Benchmark for BaPtSb (P-6m2)

### Lattice constant a
| source | value | notes |
|---|---|---|
| DFT (PBE) | 4.599 Å | calculated |
| DFT (PBEsol) | 4.537 Å | calculated |
| DFT (r2SCAN) | 4.568 Å | calculated |
| lab | 4.535 Å | ordered AlB2 type |

### Superconducting temperature
| source | value | notes |
|---|---|---|
| PBEsol+SOC | 3.5 K | calculated |
| r2SCAN, by Allen and Dynes formula | 2.1 K | calculated |
| isotropic Eliashberg theory in r2SCAN | 1.9 K | calculated |
| anisotropic Eliashberg theory in PBEsol | 3.3 K | calculated |
| DFT (r2SCAN) | 1.8 K | calculated |
| PBEsol+SOC, by McMillan's formula | 3.7 K | calculated |
| isotropic Eliashberg theory in PBEsol | 3.2 K | calculated |
| PBEsol+SOC, by Allen and Dynes formula | 3.9 K | calculated |
| anisotropic Eliashberg theory in r2SCAN | 1.9 K | calculated |
| r2SCAN, by McMillan's formula | 2 K | calculated |
| lab | 1.64 K | by heat capacity, on single crystals |

### Debye temperature
| source | value | notes |
|---|---|---|
| r2SCAN+rVV10 | 186 K | calculated |
| lab | 186 K | single crystal, calorimetric, low-temperature specific heat |